BSeS (space group Aea2, No. 41) by r²SCAN → static permittivity 9.5
MoTi3Y2O12 (space group P2_1/c, No. 14) by r²SCAN → static permittivity 76.3
ScRbTe4 (space group P4/nbm, No. 125) by r²SCAN+rVV10 → static permittivity 14.6
K2PdC4N4 (space group P2_1/c, No. 14) by HSE → static permittivity 4.6
Lu5B3O18C3 (space group P3, No. 143) by r²SCAN → static permittivity 8.7
BiAuRb2 (space group Cmcm, No. 63) by r²SCAN+rVV10 → static permittivity 12.2
ZrZnCu2Te4 (space group P-42m, No. 111) by r²SCAN → static permittivity 8.8
MgMoO4 (space group Cmcm) by LDA → static permittivity 6.9; vs experiment: MgMoO4 (C2/m): static permittivity 7 (polycrystal, microwave measurement)
RbCl5 (space group Cm) by r²SCAN+rVV10 → static permittivity 6.4
NaCa4B3O9 (space group Pm, No. 6) by r²SCAN → static permittivity 13.3
AlAcSrO4 (space group Cmcm, No. 63) by r²SCAN → static permittivity 18.8
Mg7Si3O13 (space group P-43n, No. 218) by r²SCAN+rVV10 → static permittivity 5.6
BiAgS2 (space group R-3m, No. 166) by r²SCAN → static permittivity 88.3
NaGaS2 (space group Pna21) by r²SCAN → static permittivity 7.5
sodalite-type AlPO4 (space group P-43n, No. 218) by r²SCAN+rVV10 → static permittivity 3.1; vs experiment: AlPO4 (phase not stated): static permittivity 3 (microwave dielectric ceramic)
BaAg2O4 (space group I41/a) by r²SCAN → static permittivity 11.3